DFT results

With PET-MAD-S 1.6 (machine-learned potential), we obtain for AlIn₄GaN₆ (space group #8) a mean atomic volume of 14 Å³/atom. Calculations on Pt3ZnS5O (space group Amm2) with DFT (PBE) yield a mean atomic volume of 18 Å³/atom. With DFT (r2SCAN), we obtain for WGe₂ (space group #139) a mean atomic volume of 15 Å³/atom. Calculations on ordered Zr₀.₅Hf₀.₅SiO₄ (space group #65) with SevenNet-l3i5 (machine-learned potential) yield a mean atomic volume of 10 Å³/atom. With PET-OMat-S (machine-learned potential), we obtain for ScCoSi (space group #62) a mean atomic volume of 15 Å³/atom. With DFT (PBEsol), we obtain for ordered Ga₀.₅Al₀.₅N (space group #156) a mean atomic volume of 11 Å³/atom. Calculations on Cu₄OS (space group #215) with SevenNet-l3i5 (machine-learned potential) yield a mean atomic volume of 16 Å³/atom. With GFN1-xTB (tight binding), we obtain for ordered Ge₀.₂₅Sn₀.₁₂₅Si₀.₆₂₅ (space group #160) a mean atomic volume of 24 Å³/atom. Calculations on ordered CdTe₀.₂₅Se₀.₇₅ (space group #215) with SevenNet-l3i5 (machine-learned potential) yield a mean atomic volume of 31 Å³/atom. Calculations on Ni2GeSi (space group Pmn21) with DFT (PBEsol) yield a mean atomic volume of 12 Å³/atom. Calculations on Hf2ZrNi3Al3 (space group Amm2) with DFT (PBEsol) yield a mean atomic volume of 15 Å³/atom. With EAM (force field), we obtain for W₄Ni (space group #69) a mean atomic volume of 15 Å³/atom. Calculations on NaYS₂ (space group #166) with DFT (r2SCAN) yield a mean atomic volume of 23 Å³/atom. When NaYS2 (R-3m) is measured, the volume is 22.49 Å³/atom (302 K, diffraction). Calculations on InGaTe2 (space group P-6m2) with PET-OMat-S+D3(BJ) (machine-learned potential) yield a mean atomic volume of 32 Å³/atom. With SevenNet-l3i5 (machine-learned potential), we obtain for ordered Ga₀.₅Al₀.₅Bi (space group #156) a mean atomic volume of 33 Å³/atom. Calculations on Ca₄SnPbO₈ (space group #10) with PBE+D3 yield a mean atomic volume of 14 Å³/atom. Calculations on GeSiN₂O (space group #4) with DFT (PBEsol) yield a mean atomic volume of 13 Å³/atom. Calculations on TaS₂ (space group #166) with optB88-vdW yield a mean atomic volume of 20 Å³/atom. When TaS2 (Fmm2) is measured, the volume is 35.06 Å³/atom (diffraction). Calculations on LiCu₂F₅ (space group #63) with DFT (r2SCAN) yield a mean atomic volume of 12 Å³/atom. Calculations on Pb4Te3S (space group Pm-3m) with PET-OMat-S (machine-learned potential) yield a mean atomic volume of 34 Å³/atom. Calculations on Zn₆S₅Se (space group #115) with PET-OMAD-S (machine-learned potential) yield a mean atomic volume of 20 Å³/atom. With bond-order (force field), we obtain for ordered CdTe₀.₅Se₀.₅ (space group #26) a mean atomic volume of 31 Å³/atom. Calculations on Fe₅Co₂Pd₃ (space group #123) with PET-OMat-S (machine-learned potential) yield a mean atomic volume of 13 Å³/atom. With DFT (r2SCAN), we obtain for In₂GaTe₂Se (space group #156) a mean atomic volume of 27 Å³/atom. With PET-OMAD-S+D3(BJ) (machine-learned potential), we obtain for ordered Ga₀.₇₅Al₀.₂₅N (space group #26) a mean atomic volume of 11 Å³/atom. With DFT (PBEsol), we obtain for cubic GaN a mean atomic volume of 11 Å³/atom. As measured, GaN (P63mc) has a volume of 11.52 Å³/atom (diffraction). Calculations on Sc2MnAlC (space group P4/mmm) with DFT (r2SCAN) yield a mean atomic volume of 15 Å³/atom. Calculations on cubic Cs₂SnBr₆ with PET-OMat-S (machine-learned potential) yield a mean atomic volume of 40 Å³/atom. Calculations on HfPtSSe₃ (space group #6) with MACE-MPA-0+D3(BJ) (machine-learned potential) yield a mean atomic volume of 22 Å³/atom. Calculations on ordered KNaSi₀.₅Ge₀.₅As₂ (space group #5) with PET-OMAD-S (machine-learned potential) yield a mean atomic volume of 27 Å³/atom. Calculations on Ni₂Si (space group #69) with DFT (PBEsol) yield a mean atomic volume of 11 Å³/atom. Experimentally, Ni2Si (P63/mmc) has a volume of 10.22 Å³/atom (diffraction). Calculations on Ni₂AlAs (space group #31) with DFT (PBE) yield a mean atomic volume of 14 Å³/atom.